cotunnite (PbCl<sub>2</sub>) (space group Pnma, orthorhombic), uniaxial ε_[100] = +1.6%, ε<sub>⊥</sub> = 0; HSE06@PBE; calculated band gap E<sub>g</sub>: 4.8 eV [observed: PbCl2 (Pnma): band gap = 4.86 eV (probably a direct gap, at an unstated temperature, from optical spectra, on microcrystals embedded in NaCl)]
InN (space group F-43m, cubic); HSEsol; calculated band gap E<sub>g</sub>: 0.5 eV [observed: band gap = 0.61 eV (zincblende, direct)]
GeSe<sub>2</sub> (space group Fdd2, orthorhombic), (001) plane strained biaxially by +2.25%; HSE06 hybrid DFT; calculated band gap E<sub>g</sub>: 2.5 eV [observed: unstrained GeSe2 (amorphous): optical gap = 2.25 eV]
α-SnO, (001) plane strained biaxially by -0.75%; LDA (VWN); calculated band gap E<sub>g</sub>: 0.0 eV [observed: unstrained SnO (P4/nmm): band gap = 0.7 eV (indirect, optical absorption)]
Si2GeO6 (space group C222), +1.6% biaxial strain in the (001) plane; HSE06@PBE; calculated band gap E<sub>g</sub>: 6.5 eV
WCrS2Se2 (space group P3m1); DFT (PBE) (remark: doubtful: the gap is so narrow that the bands may be crossed or inverted); calculated band gap E<sub>g</sub>: 0.1 eV
GeSiC2 (space group P-4m2), -1.5% biaxial strain in the (001) plane; GW (G0W0 from LDA); calculated band gap E<sub>g</sub>: 2.2 eV
TiSiC<sub>2</sub> (space group Cm, monoclinic), (001) plane strained biaxially by +2.4%; B3LYP+D3(BJ); calculated band gap E<sub>g</sub>: 2.1 eV
wurtzite LiF (space group P6<sub>3</sub>mc, hexagonal), (0001) plane strained biaxially by +2%; LDA (VWN); calculated band gap E<sub>g</sub>: 7.3 eV [observed: unstrained LiF (Fm-3m): band gap = 14.0 eV]
RbCuAlN<sub>2</sub> (space group P-4m2, tetragonal), (001) plane strained biaxially by +1%; DFT (PBEsol); calculated band gap E<sub>g</sub>: 0.0 eV
ordered AlAs<sub>0.5</sub>Sb<sub>0.5</sub> (space group P3m1, trigonal); PBEsol0; calculated band gap E<sub>g</sub>: 1.6 eV
GeSiO4 (space group I-4); PBE0@PBE; calculated band gap E<sub>g</sub>: 7.3 eV
CuPt-ordered InGaP2 (space group R3m), at 4.5 GPa; DFT (PBE); calculated band gap E<sub>g</sub>: 1.0 eV [observed: InGaP2 (CuPt-ordered, R3m) at ambient pressure: band gap = 1.8 eV (298 K, spontaneously ordered sample, approximate value)]
ordered Sc<sub>0.5</sub>In<sub>0.25</sub>Ga<sub>0.125</sub>Al<sub>0.125</sub>N (space group Cm, monoclinic), +1.5% uniaxial deformation along [010]; DFT-LDA; calculated band gap E<sub>g</sub>: 0.9 eV
ordered Zr<sub>0.5</sub>Ti<sub>0.5</sub>Se<sub>2</sub>, nanosheet; HSE03 (remark: doubtful: the step to a band edge, which was taken from another method's bands, may not hold here); calculated band gap E<sub>g</sub>: 0.2 eV
Nb<sub>3</sub>TiO<sub>8</sub> (space group C222, orthorhombic); DFT (PBE); calculated band gap E<sub>g</sub>: 0.0 eV
Cs<sub>3</sub>AgS (space group P6<sub>3</sub>/mmc, hexagonal); HSE06@PBE; calculated band gap E<sub>g</sub>: 2.3 eV
NbMo (space group Cmm2, orthorhombic), (001) plane strained biaxially by -1.5%; r2SCAN meta-GGA; calculated band gap E<sub>g</sub>: 0.0 eV
Cd<sub>2</sub>AsI, nanosheet; HSE06 hybrid DFT; calculated band gap E<sub>g</sub>: 1.0 eV
MoPt2-type VNi<sub>2</sub>, uniaxial ε_[100] = +2%, ε<sub>⊥</sub> = 0; DFT (PBEsol); calculated band gap E<sub>g</sub>: 0.0 eV
ordered WS<sub>0.25</sub>Se<sub>1.75</sub> (space group Pm, monoclinic), shear strain of +3.6% between the [010] and [001] directions; PBE+D3(BJ); calculated band gap E<sub>g</sub>: 0.8 eV
LuBiAl2O6 (space group P4/mmm); HSE06@PBE; calculated band gap E<sub>g</sub>: 4.3 eV
rhombohedral BaTiO<sub>3</sub>, +1.6% biaxial strain in (0001), no Poisson relaxation; HSE06 hybrid DFT; calculated band gap E<sub>g</sub>: 4.2 eV [observed: unstrained BaTiO3 (perovskite, P4mm): band gap = 3.3 eV (approximate)]
AuBiTe<sub>2</sub> (space group P3m1, trigonal); SCAN; calculated band gap E<sub>g</sub>: 0.0 eV